At the DFT (PBEsol) level, Ti₃Co₃BeB₂ (202̄1) (No. 189) (no spin) shows a surface energy of 3.0 J/m2.

According to r²SCAN+U, potassium ferrate(V) (No. 62) (remark: the magnetic order is undecided) has a maximum local magnetic moment of 2.29 μB, a magnetic polarization J of 0.26 T and an energy gain of the FM state over the most stable alternative spin configuration of 1 meV per magnetic atom.

According to r2SCAN meta-GGA, Fe3Al2Si3 (P-1) has a phononic thermal conductivity κph parallel to the crystallographic a axis at room temperature from the BTE at the r2SCAN level of 10.80 W m⁻¹ K⁻¹, a lattice thermal conductivity along the b axis at room temperature (BTE, r2SCAN) of 11.87 W m⁻¹ K⁻¹, a κph ∥ c (300 K, BTE, r2SCAN) of 11.05 W m⁻¹ K⁻¹, a Λ at κ_cum/κL = 0.5 (r2SCAN phonon BTE, 300 K) of 50.4 nm, an average lattice thermal conductivity κL at room temperature without isotope scattering (Boltzmann transport equation, r2SCAN) of 11.47 W m⁻¹ K⁻¹ and a 4ph scattering rate Γ_4ph normalised by the total rate for heat-carrying modes at room temperature (BTE with r2SCAN force constants) of 3.0 %.

According to r2SCAN meta-GGA, La₂Ti₄O₁₁ (No. 161) has a ΔHf of -3.5 eV/atom.

At the DFT-LDA level, Ni5O4S (P63/mmc) (compare: mixture) shows a volume in the local-density approximation of 9.07 A^3/atom, an E_f (LDA) of -0.663 eV/atom and a LDA max. site moment of 1.12 μB.

According to HSE06 hybrid DFT, GaSe₃ (No. 2) has a computed band gap of 2.5 eV.

At the r²SCAN+rVV10 level, CdZnBr4 (I41cd) shows a K0 of 14 GPa.

At the anisotropic Eliashberg theory in r²SCAN level, V₃AlC₂ (No. 194) shows a superconducting transition temperature from anisotropic Eliashberg theory in r2SCAN, including any correction for spin-orbit coupling of 0.0 K.

According to r2SCAN meta-GGA, CaHfNi₂Sb₂ (No. 115) has a density ρ of 8.06 g/cc, an E_hull (compound itself excluded from the hull) of 0 meV atom⁻¹ and a crystal binding energy relative to isolated atoms of 4.57 eV/atom.

According to r²SCAN+rVV10, Mn₃Sb₂S₆ (No. 36) has an atomic volume of 21 A^3/atom.

According to r2SCAN meta-GGA, Na₂BaO (No. 129) has an atomic volume of 29 A^3/atom.

According to r²SCAN+rVV10, Be₆Al₄Si₈C₁₁N₄ (No. 156) has a density ρ of 3.09 g/cc and a crystal binding energy relative to isolated atoms of 6.08 eV/atom.

At the r2SCAN meta-GGA level, BiAsO₂S (No. 14) shows a high-frequency dielectric constant of 6.67.

According to G0W0@r²SCAN, MgIn₄N₅ (No. 82) has a reduction in band dispersion at EF by G₀W₀ corrections to r²SCAN of 2 %, a G0W0 occupied bandwidth (r2SCAN starting point) of 5.46 eV and a G0W0 quasiparticle weight at the Fermi level (r2SCAN starting point) of 0.57.

According to r²SCAN+rVV10, Au₃TaTe₄ (No. 215) has a shear modulus μ of 18 GPa and a Young's modulus E of 45 GPa.

According to r²SCAN+rVV10, AuAlSnTe4 (Imma) (remark: without scattering by electrons; metallic, and in good metals electrons carry most of the heat; the lattice part leaves out scattering by electrons, so may be too high) has a phononic thermal conductivity κph parallel to the crystallographic a axis at room temperature from the BTE at the r2SCAN level of 0.69 W m⁻¹ K⁻¹, a lattice thermal conductivity along the b axis at room temperature (BTE, r2SCAN) of 0.88 W m⁻¹ K⁻¹, a κph ∥ c (300 K, BTE, r2SCAN) of 0.39 W m⁻¹ K⁻¹, an average lattice thermal conductivity κL at room temperature without isotope scattering (Boltzmann transport equation, r2SCAN) of 0.65 W m⁻¹ K⁻¹ and a lattice contribution to the thermal conductivity at room temperature, maximized over direction (Boltzmann equation, r2SCAN functional) of 0.88 W m⁻¹ K⁻¹.

At the r²SCAN+rVV10 level, Mg4HgCd2ZnSb16 (P1) shows a K0 of 36 GPa.

According to r2SCAN meta-GGA, Ni3CdZn2Al12 (P4/mmm) (spin-orbit: if heavy) has a smallest principal value of the phonon-limited resistivity tensor at room temperature of 6.05 μΩ·cm, a maximum-to-minimum directional resistivity ratio of 2.56, a ρph(77 K) from Ziman's formula (r2SCAN, with any SOC correction) of 0.80 μΩ·cm, a temperature coefficient of the phonon-limited resistivity at room temperature (r2SCAN, with any spin-orbit correction) of 0.396 % per K, an electron transport relaxation time τtr at room temperature (Drude model, r2SCAN, incl. any SOC correction) of 17.2 fs and an ωp (r2SCAN + SOC correction, if any) of 6.13 eV.

According to HSE06 hybrid DFT, TiO2 (Pbcn) (remark: without LO-TO splitting) has a highest Γ-point phonon frequency of 835 cm-1. Experimentally, TiO2 (rutile, P42/mnm) has a highest zone-centre phonon of 826 cm⁻¹ (B2g, highest Raman-active mode).

According to r2SCAN meta-GGA, beta-tungsten monoboride has a total magnetic moment per atom of 0.0 μB/atom.

According to HSE06+D3, Cd2AsI (Pmma) has a ΔHf of -0.3 eV/atom.

According to HSE06 hybrid DFT, paraelectric lithium niobate has an atomic volume of 11 A^3/atom. In the lab, LiNbO3 (R-3c) shows a volume of 10.29 Å³/atom (diffraction).

According to Boltzmann equation in PET-MAD, on a structure that the potential relaxed and DFT didn't, Be₄PoTe₃ (No. 160) (temperature: 300) has an isotropic average of the lattice thermal conductivity κl at room temperature from MLP-based BTE calculations of 36.29 W m⁻¹ K⁻¹, a largest principal value of the lattice thermal conductivity tensor at room temperature (machine learning interatomic potential, phonon BTE) of 43.60 W m⁻¹ K⁻¹, a smallest eigenvalue of κ_lat (ML potential, phonon BTE, T = 300 K) of 21.68 W m⁻¹ K⁻¹, an anisotropy factor κ_lat(max)/κ_lat(min) at room temperature from the BTE with MLIP force constants of 2.01, a κL,avg (300 K, isotopically pure, BTE, MLIP) of 46.94 W m⁻¹ K⁻¹ and a MLIP-predicted mean relative line width of the phonon modes at room temperature from the Peierls-Boltzmann equation of 0.38 %.

At the HSE06 hybrid DFT level, Li₂CuTaTe₂S₂ (No. 35) shows a computed band gap of 2.5 eV.